Calculated properties

PET-MAD-S 1.6+D3(BJ) (machine-learned potential) run on Hf3S6Se2Zr (space group Pm) finished: lowest Γ-point phonon frequency excluding acoustic modes (imaginary reported as negative) = 22.02 cm⁻¹
DFT (PBE) run on As4Ga5P (space group R3m) finished: orientationally averaged effective hole mass (harmonic average) = 0.064 m_e
PET-OMat-S (machine-learned potential) run on orthorhombic lanthanum dititanate (space group Cmc21) finished: atomic volume = 13.0 A^3/atom [experiment: La2Ti2O7 (P21): volume = 12.65 Å³/atom (diffraction)]
WC run on SnS2 (tin disulfide), freestanding sheet, uniaxial strain of -1.6% parallel to the shortest primitive vector finished: CBM depth below vacuum = 5.25 eV
PBE+U run on Li5Cu2Ni5O12 (space group C2) finished: net magnetization = 0.29 μB/atom
SevenNet-0 (machine-learned potential) run on Al2BIn3P6 (space group Cm) finished: G_VRH = 26.53 GPa, E_VRH = 70.94 GPa, Hill-averaged Poisson ratio = 0.337, Vickers hardness H_V from an empirical formula = 4.006 GPa, polycrystalline longitudinal sound velocity = 5.308 km/s, speed of sound (shear waves, polycrystal) = 2.631 km/s
DFT (PBEsol) run on B2 iron monoaluminide finished: C12 = 145.8 GPa, C44 = 154.9 GPa, maximum atom-resolved spin moment = 0.737 Bohr magnetons, ħω_p (directional average) = 5.862 eV, direction-averaged ρλ = 6.018 10⁻¹⁶ Ω m², Hill-averaged Poisson ratio = 0.256 [experiment: ordered moment = 0 μB (for Fe)]
DFT (PBEsol) run on MnZnS2 (space group Cm) (remark: doubtful) finished: average electron effective mass = 2.01 m_e
rev-vdW-DF2 run on wurtzite indium nitride (space group P63mc) finished: C44 = 44.17 GPa, Hill-averaged Poisson ratio = 0.320, Vickers hardness H_V from an empirical formula = 7.633 GPa, polycrystalline longitudinal sound velocity = 5.373 km/s, speed of sound (shear waves, polycrystal) = 2.763 km/s, elastic Debye temperature θ_D = 364.4 K [experiment: Vickers hardness = 11.2 GPa, Debye temperature = 660 K (wurtzite, calorimetric, calorimetry); InN (P63mc): C44 = 55 GPa (film, grazing-incidence inelastic x-ray scattering)]
PET-OMat-S (machine-learned potential) run on C2HfTa (space group P4/mmm) finished: G_VRH = 193.1 GPa, E_VRH = 468.2 GPa, C11 = 515.8 GPa, C12 = 181.9 GPa, C13 = 111.8 GPa, C33 = 598.1 GPa [experiment: C2HfTa (alloy, Fm-3m): Young's modulus = 559.3 GPa]
MACE-MPA-0 (machine-learned potential) run on Zn2SeTe (space group P3m1), at 2 GPa finished: lowest Γ-point phonon frequency excluding acoustic modes (imaginary reported as negative) = 42.91 cm⁻¹
PBE+D3(BJ) run on AsClTi (space group P3m1), (0001)-plane biaxial strain: +0.5% finished: lattice parameter a = 3.474 Å, c-axis lattice parameter = 5.902 Å, density = 4.260 g/cm³, mean nearest-neighbour distance = 2.504 Å, shortest bond length from As to its first coordination sphere = 2.477 Å, distance from arsenic to the furthest atom in its first coordination sphere = 2.477 Å